{"compound": "KAs4O6I", "space_group": "P6/mmm", "system": "+1.5% biaxial strain in the (0001) plane", "method": "PBE", "volume per atom [Å³ per atom]": 20.4, "experimental value": "unstrained KAs4O6I (P6/mmm): volume = 18.45 Å³/atom (diffraction)"}
{"compound": "KAuO2", "space_group": "Cmcm", "method": "PBE+rVV10L", "theoretical energy gap [eV]": 1.52}